Calculated properties

Calculations on VSbO5 (P4/nmm) with GW (G0W0 from HSE06) yield a calculated minimum direct energy gap of 4.645 eV.
With HISS, we obtain for Ra2SrCaBr8 (C2/m) (uniaxial [010] strain of +2%) a calculated minimum direct energy gap of 5.844 eV, a ΔE vs. the undeformed cell of 0.685 meV atom⁻¹ and a tension-positive uniaxial stress of 0.311 GPa.
With HSE, we obtain for AgInAt4 (I-4) a calculated minimum direct energy gap of 2.149 eV.
Calculations on LuSi2NbO8 (I-4m2) with LDA yield a calculated minimum direct energy gap of 2.882 eV.
In experiments on unstrained SiO2 (P42/mnm), the optical gap is 8.75 eV (single crystal, 290 K, optical absorption threshold). With GW (G0W0 from HSE06), we obtain for SiO2 (C2) (-0.8% biaxial strain in the (010) plane) a calculated minimum direct energy gap of 9.262 eV.
Calculations on Mg3ZnSi2O8 (Cm) (uniaxial [001] strain of +1%) with HSE yield a calculated minimum direct energy gap of 5.726 eV, a ΔE vs. the undeformed cell of 0.834 meV atom⁻¹ and a tension-positive uniaxial stress of 3.046 GPa.
Calculations on Rb2HgSiSe4 (I-42m) with HSE yield a calculated minimum direct energy gap of 2.876 eV.
Calculations on LaTaN2Te (P4mm) with HSE yield a calculated minimum direct energy gap of 1.325 eV.
Calculations on zinc fluosilicate (R-3) with HSE yield a calculated minimum direct energy gap of 8.502 eV.
With HSE, we obtain for SnSiC (P-3m1) (remark: doubtful) a calculated minimum direct energy gap of 0.350 eV.
As measured, Mg0.25Zn0.75S (alloy, P63mc) has a band gap of 3.95 eV (film, 300 K, optical transmission). With HSE, we obtain for ordered Mg0.25Zn0.75S (P-4m2) a calculated minimum direct energy gap of 3.602 eV.
Calculations on Ag4TiTe4 (I-42m) (-4.5% equibiaxial strain in (110)) with HSE yield a calculated minimum direct energy gap of 1.884 eV, a ΔE vs. the undeformed cell of 26.54 meV atom⁻¹ and a direction-averaged in-plane stress σip (positive for tension) of -3.363 GPa.
Experiment gives unstrained Cu2SiS3 (Cc) a band gap of 2.56 eV (powder). Calculations on Cu2SiS3 (Cmc21) (-1% biaxial strain in the (001) plane) with TASK yield a calculated minimum direct energy gap of 2.119 eV.
With GW (G0W0 from HSE06), we obtain for ScInGaN3 (P3m1) (at 6 GPa) a calculated minimum direct energy gap of 3.225 eV.
With HSE, we obtain for Y2S2Se (Immm) a calculated minimum direct energy gap of 3.151 eV.
Calculations on Ca3Hf2O7 (I4/mmm) with HSE yield a calculated minimum direct energy gap of 5.508 eV.
With HSE, we obtain for Ag8SF6 (R-3) a calculated minimum direct energy gap of 1.308 eV.
Calculations on HgTlBiSnBr4 (Cm) with r2SCAN+D3(BJ) yield a calculated minimum direct energy gap of 0.969 eV.
Calculations on RbBa2SbO (P4/mmm) with HSE yield a calculated minimum direct energy gap of 0.705 eV.
Calculations on BiSb3Se6 (Cm) with rVV10 (remark: doubtful: the gap is so narrow that the bands may be crossed or inverted) yield a calculated minimum direct energy gap of 0.049 eV.
With r2SCAN+rVV10, we obtain for ordered Mg0.75Zn0.25O (Pmmm) (at 12 GPa) a calculated minimum direct energy gap of 4.808 eV.
Calculations on ScSbS2F2 (Pmn21) with HSE06+D3(BJ) yield a calculated minimum direct energy gap of 3.615 eV, a hole conductivity effective mass (directional harmonic mean) of 0.912 m0, a GH of 13.82 GPa, an E_VRH of 35.35 GPa, a ν_VRH of 0.279 and a vL (polycrystal) of 3.458 km s⁻¹.
Calculations on InAlPAs (Pmc21) (fixed InAlPSb cell) with HSE yield a calculated minimum direct energy gap of 1.077 eV.
Calculations on Ge5SSeTe3 (Cm) (+1% equibiaxial strain in (001)) with HSE yield a calculated minimum direct energy gap of 1.018 eV, a ΔE vs. the undeformed cell of 0.882 meV atom⁻¹ and a direction-averaged in-plane stress σip (positive for tension) of 0.553 GPa.